Calculated properties

Task: estimate the r2SCAN+U result for Zr2MoO6 in P-1.
Answer: bulk modulus B_0 229 GPa

Q: What does r2SCAN give for antifluorite Ag2Te in Fm-3m, cubic?
A: The bulk modulus B_0 is 56 GPa.
Experiment gives Ag2Te (monoclinic beta-Ag2Te, P21/c) a bulk modulus of 66.48 GPa (powder, 300 K, high-pressure XRD).

Q: What does r2SCAN give for Rb2Mg3H8 in R-3m, rhombohedral?
A: The bulk modulus B_0 is 26 GPa.

Q: What does r2SCAN give for MoPt2-type VPt2 in Immm?
A: The bulk modulus B_0 is 240 GPa.

Q: What does r2SCAN give for Ca2IrIn8 in P4/mmm?
A: The bulk modulus B_0 is 57 GPa.

Q: What does r2SCAN give for β-Ge3N4?
A: The bulk modulus B_0 is 199 GPa.
As measured, it has a bulk modulus of 218 GPa (β).

Q: What does r2SCAN give for Mn8Al in Fmmm, orthorhombic?
A: The bulk modulus B_0 is 82 GPa.

Q: What does r2SCAN+U give for Mn5V4O12 in C2/c, monoclinic?
A: The bulk modulus B_0 is 168 GPa.

Q: What does r2SCAN+rVV10 give for Fe5Ge2 in C2/m?
A: The bulk modulus B_0 is 147 GPa.

Task: estimate the r2SCAN result for TiV5 in C2/m, monoclinic.
Answer: bulk modulus B_0 130 GPa

Task: estimate the r2SCAN result for ordered Ba0.75Sr0.25I2 in Pm, monoclinic.
Answer: bulk modulus B_0 20 GPa

Task: estimate the r2SCAN result for W2Si in I4/mcm, tetragonal.
Answer: bulk modulus B_0 299 GPa